Calculated properties

* copper(I) dicyanamide (CuC2N3) [Cmcm], under uniaxial strain of -2% in the [001] direction: HSE06+D3 mean electron effective mass 0.46 m_e
* GaCuY [C2/m]: SevenNet-0 (machine-learned potential) bulk modulus 73 GPa
* Cu3Mg2Ba [P4/mmm]: HSE06 hybrid DFT lowest optical phonon at the zone centre (negative if imaginary) 47.82 cm⁻¹
* TeOI2 [Pmmn]: GW (G0W0 from HSE06) calculated band gap 2.3 eV
* PtTaS2Te2 [P3m1]: HSE06+D3(BJ) density of states within about 0.2 eV of the Fermi level 0.380 states/eV per atom
* CoLi4N2 [Immm]: r2SCAN meta-GGA bulk modulus 52 GPa
* CO2 [Pbcn], at 0.5 GPa: vdW-DF2 volume 14 Å³/atom; vs measured: CO2 (Pa-3) at ambient pressure: volume 14.82 Å³/atom (150 K, diffraction)
* tungsten monophosphide (WP) [Fm-3m]: MS1 formation energy 0.6 eV/atom